Computed values

When fluorite-type CuAl<sub>2</sub> [Fm-3m, #225] is calculated with GGA-PBEsol, the cell volume per atom is 16 Å^3/atom. As measured, CuAl2 (I4/mcm) has a volume of 14.96 Å³/atom (diffraction).
When Tb3CoO6 [Cmc21] is calculated with r²SCAN, the cell volume per atom is 13 Å^3/atom.
When ZrSiO<sub>4</sub> [I4<sub>1</sub>/amd, #141] is calculated with an optimally tuned hybrid with spin-orbit coupling, the calculated bandgap energy is 7.6 eV. As measured, ZrSiO4 (I41/amd) has a band gap of 7.1 eV (estimate from synchrotron-excited luminescence spectra).
When the (001) surface of V3Te2 [I4/mmm] is calculated with RPBE, the ΔE_H (RPBE) is 0.08 eV.
We ran r²SCAN+rVV10 on Sb<sub>2</sub>AsSe [Cm, #8] and found that its bulk modulus is 42 GPa.
When SmPdAl [Pnma] is calculated with r²SCAN (remark: 4f moments left out), the total magnetic moment per atom is 0.0 μ_B/atom.
We ran r²SCAN+rVV10 on MnAu<sub>3</sub>In<sub>20</sub>Se<sub>32</sub> [Fmm2, #42] (remark: the magnetic order is undecided) and found that its total magnetic moment per atom is 0.1 μ_B/atom.
When SrCaZn [P4/nmm, #129] is calculated with r²SCAN, the bulk modulus is 22 GPa.
When Lu<sub>2</sub>ZrO<sub>5</sub> [Cmcm, #63] is calculated with DD-r²SCANH with spin-orbit coupling, the DD-r²SCANH E<sub>g</sub>(min. direct) − E<sub>g</sub>(fundamental) is 0.16 eV.
We ran r²SCAN+rVV10 on Li4Hf3S8 [R-3m] and found that its electron density-of-states effective mass is 1.87 mₑ, its DOS effective mass m<sub>d</sub>* for holes is 2.41 mₑ, its closest approach in energy of the next band to the lowest conduction band in the vicinity of the CBM is 0.00 eV, its electron effective mass in the lightest direction is 0.46 mₑ, its maximum directional electron effective mass is 0.89 mₑ and its splitting between the spin-up and spin-down conduction band minima is 0.00 eV.
When CdGa<sub>2</sub>SnP<sub>4</sub> [I-42m, #121] is calculated with HSE06+D3, the calculated direct band gap is 1.86 eV, the calculated E<sub>g</sub>^SOC is 1.83 eV, the density is 4.67 g/cc and the decomposition energy (negative if stable) is 27 meV/atom.
We ran HSE on Mg<sub>3</sub>Ta<sub>2</sub>O<sub>8</sub> [C2/c, #15] and found that its heat of formation is -2.9 eV atom⁻¹.
We ran the study of doping limits (r²SCAN, against HSE06's band edges) on CuHgSI [Pna2<sub>1</sub>, #33] and found that its CBM energy minus n-type Fermi-level pinning energy is 0.84 eV and its p-type dopability limit above the valence band edge is 0.23 eV.
We ran r²SCAN on α-YC<sub>2</sub>(110) and found that its surface energy per unit area is 0.8 J/m^2.
We ran r²SCAN+D4 on Sb<sub>4</sub>S<sub>3</sub> [R-3m, #166] and found that its density is 5.19 g/cc, its decomposition energy (negative if stable) is 78 meV/atom and its electronic density of states at the Fermi level N(E<sub>F</sub>) is 0.03 per eV per atom.
When a neutral Te vacancy in Cu2CdSiTeS3 [Cm] is calculated with r²SCAN, the change in total cell magnetization due to one vacancy is 0.00 Bohr magnetons.